Calculated properties

At the r2SCAN meta-GGA level, orthorhombic CrVO4 (temperature: 300) (remark: without scattering by spins) shows a lattice thermal conductivity along the most conductive direction at room temperature (BTE, r2SCAN) of 28.55 W m-1 K-1, an isotopically pure average lattice thermal conductivity at room temperature (r2SCAN, BTE) of 27.73 W m-1 K-1, a lattice thermal conductivity along the a axis at room temperature from the Boltzmann transport equation with r2SCAN of 28.55 W m-1 K-1, a κL along b at room temperature (r2SCAN, phonon BTE) of 26.08 W m-1 K-1 and a lattice contribution to the c-axis thermal conductivity at room temperature from Boltzmann transport theory at the r2SCAN level of 28.15 W m-1 K-1.
According to r²SCAN+D4, TiSe5 [Fmm2, #42] has a total magnetic moment per atom of 0.00 μ_B/atom.
At the r2SCAN meta-GGA level, B20 CoGe shows a max. atomic moment of 0.49 μ_B, a μ0M of 0.00 T, an abs(P(EF)) of 0.00 % and a FM stabilisation energy against the most favourable competing order of -35.2 meV per magnetic atom.
At the r2SCAN meta-GGA level, NaCa3Nb4O12 [Pm] shows a reflectivity difference ΔR between polarisations at λ = 633 nm of 20 points, an avg. imaginary dielectric constant from band-to-band transitions (800–2500 nm) of 1.3, an average C_abs/V of a small sphere in water (λ = 700–1350 nm) of 42.8 μm² per μm³ and an average C_abs/V of a small sphere in water (λ = 400–700 nm) of 4.3 μm² per μm³.
According to r2SCAN meta-GGA, VS3 [Pnnm, #58] has a TD-DFT reflectivity R at λ = 58.4 nm of 22.2 %, a TD-DFT reflectivity R at λ = 30.4 nm of 0.19 %, a TD-DFT optical penetration depth δp at λ = 58.4 nm of 10.7 nm and a TD-DFT optical penetration depth δp at λ = 30.4 nm of 79.8 nm.
At the r2SCAN meta-GGA level, Mn3Ni5Sn4 [P-3m1, #164] shows a crystal density of 8.67 g/cc, an energy relative to the most stable decomposition products of 61 meV/atom, a crystal binding energy relative to isolated atoms of 4.00 eV atom⁻¹ and a DOS at EF of 0.42 per eV per atom.
According to r2SCAN meta-GGA, Sm6CrO12 [R-3, #148] has a mean atomic volume of 14.2 Å³/atom.
At the r2SCAN meta-GGA level, Zr2OsIrSb2 [P-4m2, #115] shows a mean atomic volume of 21.2 Å³/atom.
At the r2SCAN meta-GGA level, K3PtIn [P-6m2, #187] shows a total magnetic moment per atom of 0.00 μ_B/atom.
At the HSE06 hybrid DFT level, TlH2PO4 [P-1, #2] shows a theoretical minimum direct band gap of 5.46 eV and a theoretical E_gap with SO coupling of 5.18 eV.
According to r²SCAN+rVV10, the (211) face of LiAgTe [F-43m, #216] has an E_surf of 0.49 J/m².
According to HSE06 hybrid DFT, Bi2Th2O6Se [I4/mmm, #139] has a theoretical minimum direct band gap of 1.72 eV, a crystal density of 9.73 g/cc and an energy relative to the most stable decomposition products of 22 meV/atom.
According to r2SCAN meta-GGA, CdZnSb2 [Pca21, #29] has a formation energy from the elements of -0.09 eV atom⁻¹.
At the r2SCAN meta-GGA level, Si4N5 [C2/m, #12] shows a K0 of 152 GPa.
In the lab, MnZn3 (Pm-3m) shows a volume of 14.38 Å³/atom (diffraction). At the r2SCAN meta-GGA level, MnZn3 [Pnma, #62] shows a mean atomic volume of 14.1 Å³/atom.
According to strained cells' stresses (r²SCAN+rVV10), Au3TaTe4 [P-43m, #215] (temperature: 600, bands: hse06, carriers: holes, doping: 19) has a longitudinal elastic constant supplied to AMSET of 56 GPa.